KF, sheet by WC -> valence band maximum below the vacuum level 5.99 eV
Sn3PtSe8 [P-3m1], ε_biax = +1% in the (0001) plane by LDA -> calculated electronic band gap 0.00 eV
ordered KO3Br0.5Cl0.5 [R3m], uniaxial ε_[1-100] = +3.6%, ε_⊥ = 0 by LDA -> hole effective mass (harmonic mean over directions) 2.716 mₑ
Sb [Pm-3m], at 4.5 GPa by r²SCAN -> volume per atom 27.5 Å³ per atom [experiment: Sb (Pm-3m) at ambient pressure: volume = 31.55 Å³/atom (diffraction)]